First-principles data

| Crystal | Symmetry | Theory | Formation energy from the elements [eV atom⁻¹] | experiment |
|---|---|---|---|---|
| CsB3O5 | P2_12_12_1 | revPBE+D3 | -2.35 | - |
| farringtonite Mg3(PO4)2 | - | B3LYP | -2.88 | formation enthalpy = -3745.1 kJ/mol, or -2.9858 eV/atom (single crystal, 298 K) |
| L12 Fe3Pt | Pm-3m | B3LYP | -0.24 | - |
| MnP-type PtGe | Pnma | r²SCANh | -0.52 | formation enthalpy = -91 kJ/mol (by direct synthesis calorimetry) |
| FeOCl | Pmmn | r²SCAN | -1.43 | formation enthalpy = -407.1 kJ/mol (298 K) |
| chalcopyrite ZnGeP2 | I-42d | r²SCAN-L | -0.27 | formation enthalpy = -96.7 kJ/mol |
| C15 LaRu2 | - | AM05 | -0.04 | - |
| K2Mn(SO4)2·2H2O | P-1 | BLYP | -1.42 | K2Mn(SO4)2(H2O)2 (phase not stated): formation enthalpy = -743.7 kcal/mol (298 K) |
| alpha-ThC2 | - | revPBE | -0.25 | formation enthalpy = -117.2 kJ/mol (monoclinic, 298 K) |
| Cr2SiO4 | Fddd | r²SCAN+U | -2.38 | - |
| D022 TiAl3 | - | AM05 | -0.40 | formation enthalpy = -148 kJ/mol (at 298 K, by direct reaction calorimetry) |
| AlB2-type MnB2 | P6/mmm | MS2 | -0.30 | formation enthalpy = -94.14 kJ/mol (298 K) |